DFT results

| formula | symmetry | method | r2SCAN-calculated gap in the absence of spin-orbit effects [eV] | expt. |
|---|---|---|---|---|
| ZnInGaO<sub>4</sub> | Cmcm | r2SCAN | 1.59 | ZnInGaO4 (R-3m): band gap 3.5 eV (single crystal) |
| C15H9Cl2NO3 | P-1 | r2SCAN | 2.02 | - |
| Cs<sub>2</sub>LiPaSe<sub>4</sub> | P2/m | r2SCAN | 1.44 | - |
| Ba<sub>5</sub>Ge<sub>2</sub>Br<sub>2</sub> | Cmce | r2SCAN | 0.38 | - |
| NaMg<sub>2</sub>InSe<sub>4</sub> | I-42m | r2SCAN | 2.62 | - |
| Na<sub>3</sub>Tl(TeO<sub>3</sub>)<sub>2</sub> | P-3 | r2SCAN | 2.99 | - |
| (NH<sub>4</sub>)<sub>2</sub>PdBr<sub>6</sub> | Fm-3m | r2SCAN | 0.49 | - |
| ordered K<sub>2.5</sub>Li<sub>0.5</sub>Bi | P6<sub>3</sub>/mmc | r2SCAN | 0.48 | - |
| RbKTe<sub>5</sub> | Cm | r2SCAN | 0.36 | - |
| Na(C<sub>2</sub>H<sub>5</sub>O<sub>2</sub>N)(NO<sub>3</sub>) | Cc | r2SCAN | 3.88 | - |
| Cd2P3Cl | C2/c | r2SCAN | 1.48 | band gap 1.87 eV (powder) |
| RbVCl6 | C2/m | r2SCAN | 0.94 | - |
| NaLaSe<sub>2</sub> | R-3m | r2SCAN | 2.48 | - |
| C<sub>14</sub>H<sub>10</sub>N<sub>4</sub>O<sub>3</sub> | P-1 | r2SCAN | 1.63 | - |
| AgGeO(AsO4) | C2/c | r2SCAN | 1.08 | - |
| Zr<sub>2</sub>ON<sub>2</sub> | Pnma | r2SCAN | 0.23 | - |